DFT results

With EAM (force field), we obtain for FeCoTi2 [Fm-3m] a polycrystalline shear modulus in the Voigt-Reuss-Hill approximation of 44.35 GPa, a Young's modulus E in the Hill approximation of 120.1 GPa, a mixing enthalpy with respect to Pm-3m FeTi and Pm-3m CoTi of -13.28 meV atom⁻¹, a Poisson's ratio (Voigt–Reuss–Hill average) of 0.353, a longitudinal sound speed in the polycrystalline material of 5.622 km s⁻¹ and a speed of sound (shear waves, polycrystal) of 2.677 km s⁻¹.
Calculations on ordered HgS0.5Se0.5 [P3m1] with Stillinger-Weber (force field) yield a polycrystalline shear modulus in the Voigt-Reuss-Hill approximation of 21.30 GPa, a Young's modulus E in the Hill approximation of 57.09 GPa, a C11 of 89.76 GPa, a C12 of 46.86 GPa, a C13 of 42.13 GPa and a C33 of 93.57 GPa.
With MACE-MPA-0 (machine-learned potential), we obtain for TiKSe2 [R3m] a polycrystalline shear modulus in the Voigt-Reuss-Hill approximation of 23.97 GPa, a Young's modulus E in the Hill approximation of 60.44 GPa, a C11 of 66.75 GPa, a C12 of 23.50 GPa, a C13 of 28.43 GPa and a C33 of 89.52 GPa.
With Stillinger-Weber (force field), we obtain for ordered Cd0.2Hg0.4Zn0.4Te [Cm] a polycrystalline shear modulus in the Voigt-Reuss-Hill approximation of 17.77 GPa, a Young's modulus E in the Hill approximation of 47.33 GPa, a Poisson's ratio (Voigt–Reuss–Hill average) of 0.332, a longitudinal sound speed in the polycrystalline material of 3.230 km s⁻¹, a speed of sound (shear waves, polycrystal) of 1.622 km s⁻¹ and a θD from the mean sound velocity of 171.4 K.
With DFT-PBE, we obtain for GaAlSbBi [R3m] (remark: doubtful) a polycrystalline shear modulus in the Voigt-Reuss-Hill approximation of 22.92 GPa, a Young's modulus E in the Hill approximation of 58.04 GPa, a C11 of 74.81 GPa, a C12 of 27.86 GPa, a C13 of 20.94 GPa and a C33 of 83.15 GPa.
Calculations on SnCoNa2O4 [C2/m] with CHGNet 0.3.0 (machine-learned potential) yield a polycrystalline shear modulus in the Voigt-Reuss-Hill approximation of 24.36 GPa, a Young's modulus E in the Hill approximation of 65.83 GPa, a Poisson's ratio (Voigt–Reuss–Hill average) of 0.351, a longitudinal sound speed in the polycrystalline material of 4.591 km s⁻¹, a speed of sound (shear waves, polycrystal) of 2.198 km s⁻¹ and a θD from the mean sound velocity of 322.9 K.
Calculations on L10 NiCu with DFT-PBEsol yield a polycrystalline shear modulus in the Voigt-Reuss-Hill approximation of 73.93 GPa, a Young's modulus E in the Hill approximation of 197.5 GPa, a mixing energy relative to Ni and Cu in the Fm-3m structure of 49.17 meV atom⁻¹, a Poisson's ratio (Voigt–Reuss–Hill average) of 0.336, a longitudinal sound speed in the polycrystalline material of 5.632 km s⁻¹ and a speed of sound (shear waves, polycrystal) of 2.802 km s⁻¹. Experimentally, Cu0.5Ni0.5 (alloy, Fm-3m) has a Young's modulus of 200 GPa (film, homogeneous annealed foil, (111) texture, in-plane, microtensile test).
With PET-OMat-S (machine-learned potential), we obtain for ordered FeTe0.5Se1.5 [Pm] a polycrystalline shear modulus in the Voigt-Reuss-Hill approximation of 80.80 GPa, a Young's modulus E in the Hill approximation of 200.4 GPa, a maximum phonon frequency at Γ (simulation cell) of 295.1 cm⁻¹, a mixing enthalpy with respect to Pnnm FeTe2 and Pnnm FeSe2 of 25.69 meV atom⁻¹, a Poisson's ratio (Voigt–Reuss–Hill average) of 0.240 and a longitudinal sound speed in the polycrystalline material of 5.641 km s⁻¹.
With MACE-MPA-0 (machine-learned potential), we obtain for ordered Hf0.25Zr0.75O2 [P1] a polycrystalline shear modulus in the Voigt-Reuss-Hill approximation of 80.74 GPa, a Young's modulus E in the Hill approximation of 212.4 GPa, a maximum phonon frequency at Γ (simulation cell) of 692.8 cm⁻¹, a mixing enthalpy with respect to P21/c HfO2 and P21/c ZrO2 of 1.077 meV atom⁻¹, a Poisson's ratio (Voigt–Reuss–Hill average) of 0.315 and a longitudinal sound speed in the polycrystalline material of 6.734 km s⁻¹.
Calculations on SnZnMgO4 [Imma] with MACE-MPA-0 (machine-learned potential) yield a polycrystalline shear modulus in the Voigt-Reuss-Hill approximation of 58.74 GPa, a Young's modulus E in the Hill approximation of 156.0 GPa, a maximum phonon frequency at Γ (simulation cell) of 649.8 cm⁻¹, a mixing enthalpy with respect to Fd-3m Zn2SnO4 and Fd-3m Mg2SnO4 of -5.347 meV atom⁻¹, a Poisson's ratio (Voigt–Reuss–Hill average) of 0.328 and a longitudinal sound speed in the polycrystalline material of 6.469 km s⁻¹.
With DFT-PBEsol, we obtain for SnSi3Ge4 [P-43m] a polycrystalline shear modulus in the Voigt-Reuss-Hill approximation of 47.52 GPa, a Young's modulus E in the Hill approximation of 117.1 GPa, a mixing enthalpy with respect to F-43m SiGe and F-43m SnGe of 34.21 meV atom⁻¹, a Poisson's ratio (Voigt–Reuss–Hill average) of 0.232, a Vickers hardness HV from an empirical formula of 7.175 GPa and a longitudinal sound speed in the polycrystalline material of 5.531 km s⁻¹.
With MACE-MPA-0 (machine-learned potential), we obtain for antiperovskite PbSr3O [Pm-3m] a polycrystalline shear modulus in the Voigt-Reuss-Hill approximation of 33.66 GPa, a Young's modulus E in the Hill approximation of 80.70 GPa, a C11 of 81.30 GPa, a C12 of 26.30 GPa, a C44 of 38.53 GPa and a Poisson's ratio (Voigt–Reuss–Hill average) of 0.199.
Calculations on ordered In0.5Al0.5Sb [P-4m2] with DFT-PBEsol yield a polycrystalline shear modulus in the Voigt-Reuss-Hill approximation of 24.44 GPa, a Young's modulus E in the Hill approximation of 62.74 GPa, a C11 of 86.10 GPa, a C12 of 22.58 GPa, a C13 of 37.07 GPa and a C33 of 69.31 GPa.
Calculations on ordered NaTa0.5Nb0.5O3 [R3] with DFT-PBE yield a polycrystalline shear modulus in the Voigt-Reuss-Hill approximation of 55.39 GPa, a Young's modulus E in the Hill approximation of 142.6 GPa, a C11 of 208.6 GPa, a C12 of 68.34 GPa, a C13 of 64.41 GPa and a C33 of 196.3 GPa.
Calculations on GaTlTe2 [I4/mcm] with DFT-PBE yield a polycrystalline shear modulus in the Voigt-Reuss-Hill approximation of 11.70 GPa, a Young's modulus E in the Hill approximation of 29.69 GPa, a C11 of 31.31 GPa, a C12 of 15.18 GPa, a C13 of 11.56 GPa and a C33 of 57.94 GPa.
Calculations on ordered BiSbSe1.5Te1.5 [C2/m] with MACE-MPA-0 (machine-learned potential) yield a polycrystalline shear modulus in the Voigt-Reuss-Hill approximation of 12.44 GPa, a Young's modulus E in the Hill approximation of 31.40 GPa, a Poisson's ratio (Voigt–Reuss–Hill average) of 0.262, a longitudinal sound speed in the polycrystalline material of 2.439 km s⁻¹, a speed of sound (shear waves, polycrystal) of 1.385 km s⁻¹ and a θD from the mean sound velocity of 143.2 K.
With PET-MAD-S 1.6 (machine-learned potential), we obtain for ordered InAl0.5Ga0.5S3 [R3] a polycrystalline shear modulus in the Voigt-Reuss-Hill approximation of 28.36 GPa, a Young's modulus E in the Hill approximation of 76.51 GPa, a maximum phonon frequency at Γ (simulation cell) of 369.5 cm⁻¹, a mixing enthalpy with respect to R3c InGaS3 and R3c InAlS3 of 2.991 meV atom⁻¹, a Poisson's ratio (Voigt–Reuss–Hill average) of 0.349 and a longitudinal sound speed in the polycrystalline material of 5.303 km s⁻¹.
With PET-OMat-S (machine-learned potential), we obtain for Ni4Mn4Co4CuFe3 [I4mm] a polycrystalline shear modulus in the Voigt-Reuss-Hill approximation of 58.84 GPa, a Young's modulus E in the Hill approximation of 157.1 GPa, a maximum phonon frequency at Γ (simulation cell) of 286.7 cm⁻¹, a mixing enthalpy with respect to P4mm FeCoMnNi and P4mm CuCoMnNi of -9.987 meV atom⁻¹ and a Poisson's ratio (Voigt–Reuss–Hill average) of 0.335.
Calculations on InYSc2O6 [R3] with DFT-PBEsol yield a polycrystalline shear modulus in the Voigt-Reuss-Hill approximation of 68.49 GPa, a Young's modulus E in the Hill approximation of 180.9 GPa, a maximum phonon frequency at Γ (simulation cell) of 608.3 cm⁻¹, a mixing enthalpy with respect to R32 ScInO3 and R32 ScYO3 of -2.714 meV atom⁻¹, a Poisson's ratio (Voigt–Reuss–Hill average) of 0.321 and a longitudinal sound speed in the polycrystalline material of 7.070 km s⁻¹.
With MACE-MPA-0 (machine-learned potential), we obtain for Co5Ir [Cmmm] a polycrystalline shear modulus in the Voigt-Reuss-Hill approximation of 117.9 GPa and a Young's modulus E in the Hill approximation of 298.5 GPa.
With DFT-PBE, we obtain for ordered InSb0.25P0.75 [P-43m] a polycrystalline shear modulus in the Voigt-Reuss-Hill approximation of 25.98 GPa, a Young's modulus E in the Hill approximation of 66.69 GPa, a C11 of 74.94 GPa, a C12 of 39.54 GPa, a C44 of 33.61 GPa and a Poisson's ratio (Voigt–Reuss–Hill average) of 0.283.
With SevenNet-0 (machine-learned potential), we obtain for K2O [P-3] a polycrystalline shear modulus in the Voigt-Reuss-Hill approximation of 5.45 GPa, a Young's modulus E in the Hill approximation of 14.55 GPa, a C11 of 38.10 GPa, a C12 of 18.27 GPa, a C13 of 3.91 GPa and a C33 of 18.34 GPa.
Calculations on ordered K0.5Na1.5Ga3 [I4mm] with PET-MAD-S 1.6 (machine-learned potential) yield a polycrystalline shear modulus in the Voigt-Reuss-Hill approximation of 14.87 GPa, a Young's modulus E in the Hill approximation of 38.45 GPa, a maximum phonon frequency at Γ (simulation cell) of 304.4 cm⁻¹, a Poisson's ratio (Voigt–Reuss–Hill average) of 0.293, a longitudinal sound speed in the polycrystalline material of 3.747 km s⁻¹ and a speed of sound (shear waves, polycrystal) of 2.029 km s⁻¹.
With PET-OMAD-S (machine-learned potential), we obtain for zinc-blende InSb [F-43m] a polycrystalline shear modulus in the Voigt-Reuss-Hill approximation of 23.44 GPa, a Young's modulus E in the Hill approximation of 60.59 GPa, a C11 of 69.50 GPa, a C12 of 38.18 GPa, a C44 of 30.72 GPa and a Poisson's ratio (Voigt–Reuss–Hill average) of 0.292. In the lab, it shows a shear modulus of 22.1 GPa (isotropic average of measured elastic constants), a Young's modulus of 61.9 GPa (zincblende, isotropic polycrystal average), a C11 of 67 GPa (single crystal, 298 K), a C12 of 36.45 GPa (zincblende), a C44 of 30.7 GPa (single crystal, 298 K) and a Poisson's ratio of 0.27 (sphalerite).